DFT results

Within HSE06+BSE, NaBTiO4 in I-4, tetragonal is found to have an electron–hole binding energy of the lowest direct excitonic state of 1.891 eV, a first bright exciton energy EX of 4.351 eV and a real part of the complex refractive index at 589 nm with excitonic effects of 1.859.
Within PBEsol, TaV5Pd4 in Cmmm (remark: doubtful: it relaxed to a cell whose proportions differ from the given one's by over 8%) is found to have a longitudinal sound speed in the polycrystalline material of 5.285 km/s, an aggregate shear-wave velocity VS of 2.435 km/s and a Debye temperature from elastic wave velocities of 337.8 K.
K2NaLiSe2 in P-4m2 was studied in GW (G0W0@r²SCAN), where its calculated bandgap equals 4.20 eV.
Within HSE06, Ti2V3Fe in R-3m, rhombohedral is found to have an average volume per atom of 13.8 Å3/atom.
15R-SiC was studied in non-SCC DFTB (tight binding), where its frequency of the lowest Γ-point optical mode (negative values denote imaginary frequencies) equals 171.8 cm⁻¹.
Within r2SCAN, YRhC2 in Amm2 (+1% uniaxial strain along [010]) is found to have a near-Fermi-level density of states (DOS, window half-width ≈ 0.2 eV) of 0.185 states/eV per atom, a strain energy of 0.869 meV atom⁻¹ and a uniaxial tensile stress (negative in compression) of 2.075 GPa.
Ta2NbVS8 in Pmm2, orthorhombic was studied in r²SCAN+D3(BJ), where its average volume per atom equals 19.3 Å3/atom.
La2YScO6 in P1, triclinic was studied in LDA (remark: doubtful: it includes the strain energy of another functional's geometry), where its ΔH_mix relative to Y3ScO6 (R-3) and La3ScO6 (R-3) equals 12.44 meV atom⁻¹.
Within HSE06, Ti3N2 in R-3m, rhombohedral (using the Hf3N2 cell parameters) is found to have a near-Fermi-level density of states (DOS, window half-width ≈ 0.2 eV) of 0.275 states/eV per atom.
Hf2SiGe in Pmn21 was studied in PBEsol, where its average volume per atom equals 17.2 Å3/atom.
Within PBEsol, ZnIn2Se4 in P-42m, tetragonal is found to have an average volume per atom of 26.5 Å3/atom. When ZnIn2Se4 (I-4) is measured, the volume is 26.60 Å³/atom (diffraction).
CoCuAl2 in P4/mmm, tetragonal was studied in OFR2, where its near-Fermi-level density of states (DOS, window half-width ≈ 0.2 eV) equals 0.395 states/eV per atom, its Fermi velocity averaged over the Fermi surface equals 5.505 10⁵ m/s, its spin polarisation in the vicinity of the Fermi level equals -22.93 % and its largest on-site spin moment equals 0.627 μ_B.